Calculated properties

* LaSeF [R-3m]: CAM-B3LYP calculated E_g 5.92 eV; vs experiment: LaSeF (P4/nmm): band gap = 2.3 eV (powder, diffuse reflectance)